Within PBE+D3(BJ), AlB5N6 (R32, #155) (+1% equibiaxial strain in (0001)) is found to have a unit cell dimension a of 4.572 Å, a lattice parameter c of 19.35 Å, a ρ of 2.348 g/cm³, an average nearest-neighbour interatomic distance of 1.501 Å, a minimum first-shell coordination distance d_min of Al of 1.747 Å and a longest Al bond length in the first coordination shell of 1.747 Å. InGaP2 (Cm) (+1.5% uniaxial strain along [100], other dimensions held) was studied in r²SCAN+D4, where its harmonic mean of the directional hole effective masses equals 0.217 m0. ordered Pb2ZnSe0.5Te2.5 (Pm, #6) (+1% axial strain along [100] at fixed cross-section) was studied in PBE, where its E_strain equals 0.167 meV/atom and its applied uniaxial stress (σ > 0 for tension) equals 0.228 GPa. Within PBE, Nb5P6 (P6_3/mcm, #193) (-1.5% equibiaxial strain in (0001)) is found to have a mean density of states in a window of roughly ±0.4 eV centred on EF of 0.457 states/eV per atom. 10H-ZnS was studied in PBE, where its unit cell dimension a equals 3.848 Å, its lattice parameter c equals 31.45 Å, its ρ equals 4.011 g/cm³, its average nearest-neighbour interatomic distance equals 2.357 Å, its minimum first-shell coordination distance d_min of Zn equals 2.357 Å and its longest Zn bond length in the first coordination shell equals 2.361 Å. Experiment gives it a = 3.824, c = 31.2 Å (wurtzite 10H). Experiment gives ZnS (wurtzite, P63mc) a density of 4.09 g/cm³ (natural mineral). Ga2NCl (P3m1, #156) was studied in rVV10, where its ρ equals 3.925 g/cm³, its average nearest-neighbour interatomic distance equals 2.246 Å, its unit cell dimension a equals 3.293 Å, its lattice parameter c equals 34.05 Å and its avg. 1NN shell distance (Cl site) equals 3.068 Å. alpha-Sn (Fd-3m) (-1.6% uniaxial strain along [001]) was studied in PBEsol, where its ρ equals 5.711 g/cm³, its average nearest-neighbour interatomic distance equals 2.820 Å, its minimum first-shell coordination distance d_min of Sn equals 2.820 Å, its longest Sn bond length in the first coordination shell equals 2.820 Å and its ⟨ε⊥⟩ equals 0.561 %. In experiments on unstrained Sn (α (gray), Fd-3m), the density is 5.77 g/cm³ (293 K). VN (Fm-3m, #225) (at the lattice parameters of NbN) was studied in PBE, where its mean density of states in a window of roughly ±0.2 eV centred on EF equals 1.306 states/eV per atom, its avg. Fermi velocity vF equals 2.677 10⁵ m/s and its maximum local spin moment equals 1.089 Bohr magnetons. InGaN2 (P3m1) (at 8 GPa) was studied in GFN1-xTB (tight binding), where its cell volume per atom equals 13.9 Å³ per atom. YAlPAs (R3m, #160) (at the lattice parameters of InAlPAs) was studied in LDA, where its average nearest-neighbour interatomic distance equals 2.431 Å and its mean Y-site bond distance (CN = 4) equals 2.613 Å. ordered Ga0.75Al0.25N (Amm2, #38) was studied in PBEsol, where its cell volume per atom equals 11.1 Å³ per atom. CuPt-ordered Ga2PAs (R3m) was studied in PBE, where its cell volume per atom equals 22.3 Å³ per atom. tetragonal BaTiO3 (P4mm) was studied in GW (G0W0 from LDA), where its calculated smallest direct gap equals 3.815 eV. In experiments on BaTiO3 (P4mm), the smallest direct gap is 3.05 eV (298 K, optical absorption). Co3Fe (Pm-3m, #221) was studied in LDA, where its magnetic moment equals 1.53 μB/atom. Within PBEsol, ordered CdS0.4Se0.2Te0.4 (R3m, #160) (-0.75% uniaxial strain parallel to [0001]) (remark: without LO-TO splitting) is found to have a maximum zone-center phonon frequency (no LO-TO splitting) of 277 cm^-1. Within GW (G0W0 from PBE), ordered Sc0.5In0.5N (P4/mmm, #123) (+3.6% axial strain along [110] at fixed cross-section) is found to have a calculated electronic band gap of 0.46 eV. Within PBEsol, Ni3In2PBr (R3m, #160) is found to have a calculated electronic band gap of 0.00 eV. ordered MnPS1.5Se1.5 (R3, #146) was studied in LDA, where its maximum local spin moment equals 4.027 Bohr magnetons. Experiment gives MnPS1.5Se1.5 (alloy, layered rhombohedral, MnPSe3 type, R-3) an ordered moment of 4.37 μB (for Mn, 15 K, neutron magnetic PDF). An ultrathin sheet of C (uniaxial strain εyy = +2%, y in-plane and ⊥ shortest lattice vector) was studied in PET-OMAD-S (machine-learned potential), where its E_strain equals 10.63 meV/atom and its uniaxial membrane stress (negative in compression) equals 6.439 N/m. La2CdSnO6 (P2_1/c, #14) (+3.6% shear deformation between [100] and [010]) was studied in PBEsol, where its average nearest-neighbour interatomic distance equals 2.146 Å, its minimum first-shell coordination distance d_min of Cd equals 2.179 Å and its longest Cd bond length in the first coordination shell equals 2.411 Å. 8H-SiC was studied in PET-OMAD-S (machine-learned potential), where its formation energy from the elements equals -0.27 eV atom⁻¹. Measurements on SiC (phase not stated) find a formation enthalpy of -65.3 kJ/mol (298 K). Within PBE+D3(BJ), TiReS4 (P-6m2, #187) (at the lattice parameters of WReS4) is found to have a mean density of states in a window of roughly ±0.2 eV centred on EF of 0.738 states/eV per atom, a spin polarization ratio near the Fermi energy of 23.19 % and a maximum local spin moment of 0.374 Bohr magnetons. Within PBE+U, Cr2V4O11 (C2/m) is found to have a formation energy from the elements of -2.22 eV atom⁻¹. Within LDA, PrFe2GaBi (I4mm, #107) (remark: 4f levels left out) is found to have a calculated electronic band gap of 0.00 eV. ordered MoSe0.5Te1.5 (P3m1, #156) was studied in PBE+D3(BJ), where its unit cell dimension a equals 3.440 Å, its lattice parameter c equals 13.44 Å, its ρ equals 7.880 g/cm³, its average nearest-neighbour interatomic distance equals 2.657 Å, its minimum first-shell coordination distance d_min of Se equals 2.553 Å and its longest Se bond length in the first coordination shell equals 2.553 Å. Within PBE+D3(BJ), BiTaS2Se2 (Cm) is found to have a cell volume per atom of 24.0 Å³ per atom. HfGeTa2O8 (Pmm2, #25) was studied in optB88-vdW, where its harmonic mean of the directional hole effective masses equals 1.901 m0. Within PET-OMat-S (machine-learned potential), PdNi6 (Immm, #71) (+0.8% equibiaxial strain in (010)) is found to have an E_strain of 0.863 meV/atom and a half-trace of the in-plane stress tensor (compression negative) of 1.450 GPa. W3VS5Se3 (P3m1, #156) was studied in rev-vdW-DF2, where its mean density of states in a window of roughly ±0.4 eV centred on EF equals 0.206 states/eV per atom, its spin polarization ratio near the Fermi energy equals -10.64 % and its maximum local spin moment equals 0.710 Bohr magnetons. CdI2-type PtSe2 (under 3 GPa) was studied in PBE, where its mean density of states in a window of roughly ±0.2 eV centred on EF equals 0.239 states/eV per atom. Within MACE-MPA-0 (machine-learned potential), NaCuLu2O4 (I-4m2) is found to have a cell volume per atom of 12.9 Å³ per atom. Within PBEsol, Mo2O3S3 (C2/m, #12) is found to have a cell volume per atom of 18.6 Å³ per atom.